First-principles data

crystal  space group  case  expt.  functional  result
C<sub>5</sub>Ta<sub>4</sub>W  R-3m, rhombohedral  O<sub>C</sub> center (site 2 of 3), 1-in-20 replacement  -  PBE  a-axis lattice constant 3.156 Å; unit-cell edge length c 38.62 Å; mean dopant–neighbour distance over the 6 closest atoms 2.356 Å; relative change in volume per atom 0.233 %
In<sub>4</sub>Ni  Ccce, orthorhombic  -  -  PBEsol  a-axis lattice constant 6.102 Å; b-axis length 11.85 Å; unit-cell edge length c 6.068 Å; D<sub>calc</sub> 7.845 g/cm³; mean nearest-neighbour distance 2.650 Å; minimum interatomic distance 2.650 Å
Al<sub>12</sub>W  Im-3, cubic  -  a = 7.58 Å (Al12W type)  PBEsol  a-axis lattice constant 7.540 Å
MoSi<sub>4</sub>W  Imma, orthorhombic  -  -  PBEsol  a-axis lattice constant 4.521 Å; b-axis length 7.818 Å; unit-cell edge length c 9.042 Å
indium gallium zinc oxide  R3m, rhombohedral  Al<sub>Zn</sub> center, 1-in-4 replacement  -  PBEsol  a-axis lattice constant 3.323 Å; unit-cell edge length c 25.64 Å; mean dopant–neighbour distance over the 4 closest atoms 1.826 Å; relative change in volume per atom 0.204 %
Ge<sub>2</sub>Hf<sub>3</sub>  P4/mbm, tetragonal  -  a = 7.06, c = 3.72 Å (U3Si2 type)  r2SCAN  a-axis lattice constant 7.115 Å; unit-cell edge length c 3.702 Å
AsBaFe<sub>2</sub>P  I4mm, tetragonal  -  -  PBEsol  a-axis lattice constant 3.832 Å; unit-cell edge length c 12.27 Å; D<sub>calc</sub> 6.545 g/cm³; mean nearest-neighbour distance 2.428 Å; minimum interatomic distance 2.176 Å
Ge<sub>2</sub>N<sub>4</sub>Si  P2<sub>1</sub>/m, monoclinic  -  -  PBEsol  a-axis lattice constant 7.913 Å; b-axis length 3.035 Å; unit-cell edge length c 7.944 Å
disilver carbonate  P2<sub>1</sub>/m, monoclinic  -  a = 4.852, b = 9.553, c = 3.255 Å (diffraction structure refinement, on the paper's own axes)  PBEsol  a-axis lattice constant 3.140 Å; b-axis length 9.584 Å; unit-cell edge length c 4.948 Å
A15 SiTa<sub>3</sub>  Pm-3n, cubic  Bi<sub>Si</sub> center, with 25% bismuth  -  PBE  a-axis lattice constant 5.197 Å; mean dopant–neighbour distance over the 12 closest atoms 3.015 Å; relative change in volume per atom 4.399 %
GeSb2S4  R3m  -  -  r²SCAN+rVV10  a-axis lattice constant 3.836 Å; unit-cell edge length c 38.41 Å
zinc-blende cadmium(II) telluride  F-43m, cubic  Sb<sub>Te</sub> center, 1-in-16 replacement  -  PBE  a-axis lattice constant 6.613 Å; mean dopant–neighbour distance over the 4 closest atoms 2.787 Å; relative change in volume per atom -0.232 %
GeSiW  Pmmn, orthorhombic  -  -  PBE  a-axis lattice constant 3.280 Å; b-axis length 8.072 Å; unit-cell edge length c 6.593 Å; D<sub>calc</sub> 10.83 g/cm³; mean nearest-neighbour distance 2.642 Å; minimum interatomic distance 2.616 Å
Pt<sub>4</sub>S<sub>3</sub>Se<sub>3</sub>Te<sub>2</sub>  Pm, monoclinic  -  -  PBEsol  a-axis lattice constant 5.064 Å; b-axis length 3.749 Å; unit-cell edge length c 12.97 Å; D<sub>calc</sub> 9.230 g/cm³; mean nearest-neighbour distance 2.468 Å; cell angle beta (conventional cell) 90.55 deg
Si<sub>4</sub>TaTi  F222, orthorhombic  -  -  PBEsol  a-axis lattice constant 4.775 Å; b-axis length 8.247 Å; unit-cell edge length c 8.563 Å
SSeZn<sub>2</sub>  R3m, rhombohedral  -  -  PBEsol  a-axis lattice constant 3.887 Å; unit-cell edge length c 19.06 Å